At the SCAN level, CuInF2Cl2 (P4mm) shows a density of states within about 0.2 eV of the Fermi level of 0.223 states/eV per atom.
At the PET-OMAD-S (machine-learned potential) level, Hf5ZrN6 (C2/m, No. 12) shows a lowest optical phonon at the zone centre (negative if imaginary) of 120.2 cm⁻¹.
According to r²SCAN, a free-standing 2D crystal of Sn2Ge2P2IBr (in-plane strain: +0.75%, biaxial) (remark: doubtful) has an ionization energy of 5.4 eV.
At the PBE level, W3Cr3B (Fd-3m, No. 227) shows a largest spin moment on one atom of 0.000 μB.
According to LDA, γ-GaSe ((0001)-plane biaxial strain: +2.4%) has a volume of 24 Å³/atom. When unstrained GaSe (P63/mmc) is measured, the volume is 24.24 Å³/atom (diffraction).
At the PBEsol level, InGa2AlSb4 (Pmm2, No. 25) (-2.4% equibiaxial strain in (001), other strain components zero) (remark: doubtful) shows a mean electron mass of 0.03 m_e.
According to PBE, MgZnO2 (P4/mmm, No. 123) (-1.6% [110] uniaxial strain) has an energy relative to the unstrained cell of 1.492 meV/atom and a uniaxial stress, positive in tension of -2.953 GPa.
According to PBE+D3(BJ), Ga4TeSe2S (P3m1) (P3m1 order with 0% unlike pairs) has a volume of 25 Å³/atom.
At the PBEsol level, CuPt-ordered In2PAs (R3m, No. 160) ((0001)-plane biaxial strain: -1%) shows an energy relative to the unstrained cell of 2.466 meV/atom and a mean in-plane stress, positive in tension of -1.314 GPa.
According to MS2, PtNiGe (Pm, No. 6) (remark: doubtful: it includes the strain energy of another functional's geometry) has an energy of formation of -0.3 eV/atom.
At the PBE level, VHfCN (P4/mmm) (+1% biaxial strain in the (001) plane) shows a volume of 11 Å³/atom.
According to HSE06@PBE, GaAlSb2 (R3m, No. 160) has a calculated smallest direct gap of 0.633 eV.
According to r2SCAN+D3(BJ), CdZnTe2 (P3m1) has a shear modulus (Hill average) of 18.24 GPa, a Young's modulus (Hill average) of 48.32 GPa, an elastic constant C11 of 69.62 GPa, an elastic constant C12 of 34.73 GPa and an elastic constant C13 of 28.56 GPa.
According to r2SCAN+rVV10, ScBi2FeO6 (R3) (+4.5% shear strain between [11-20] and [0001]) (remark: not the ground state) has a net moment of 0.5 μB/atom.
At the MACE-MPA-0+D3(BJ) (machine-learned potential) level, PbSiCl6 (C2, No. 5) (uniaxially strained by +2.4% along [100], zero transverse strain) shows an energy relative to the unstrained cell of 1.081 meV/atom and a uniaxial stress, positive in tension of 0.489 GPa.
According to PBEsol, HfSiC2 (R3m, No. 160) (remark: doubtful: it includes the strain energy of another functional's geometry) has an energy of formation of 0.0 eV/atom.
At the optB88-vdW level, 2H-SiC (remark: doubtful: it includes the strain energy of another functional's geometry) shows an energy of formation of -0.3 eV/atom. Experiment gives SiC (β, F-43m) a formation enthalpy of -66.88 kJ/mol (298 K).
At the MACE-MPA-0 (machine-learned potential) level, NbCrSe2 (P-6m2) (+1% biaxial strain in the (10-10) plane) (remark: not the ground state) shows an energy relative to the unstrained cell of 2.747 meV/atom and a mean in-plane stress, positive in tension of 1.940 GPa.
According to PBE, D022 VNi3 has a density of states within about 0.2 eV of the Fermi level of 0.664 states/eV per atom and a mean Fermi velocity of 2.732 10⁵ m/s.
At the r2SCAN+D3(BJ) level, cubic LaAlO3 (remark: doubtful: it includes the strain energy of another functional's geometry) shows an energy of formation of -3.7 eV/atom. When LaAlO3 (perovskite, R-3c) is measured, the formation enthalpy is -1801.6 kJ/mol (298 K).
According to PBEsol, WSiC2 (P3m1, No. 156) has a bulk modulus of 244 GPa.
According to PBE, wurtzite InN (P63mc) (remark: doubtful) has a shear modulus (Hill average) of 51.61 GPa, a Young's modulus (Hill average) of 135.7 GPa, an elastic constant C11 of 197.6 GPa, an elastic constant C12 of 94.96 GPa, an elastic constant C13 of 76.36 GPa and an elastic constant C33 of 206.2 GPa. When InN (P63mc) is measured, the C12 is 104 GPa (wurtzite, 300 K). When InN (P63mc) is measured, the C11 is 225 GPa (film, grazing-incidence inelastic x-ray scattering), the C13 is 108 GPa (film, grazing-incidence inelastic x-ray scattering) and the C33 is 265 GPa (film, grazing-incidence inelastic x-ray scattering).
At the MACE-MPA-0 (machine-learned potential) level, NbMoNi6 (P-6m2, No. 187) shows a lowest optical phonon at the zone centre (negative if imaginary) of 99.55 cm⁻¹.
According to PBEsol, LiAgTaNbO6 (R3) has a volume of 11 Å³/atom.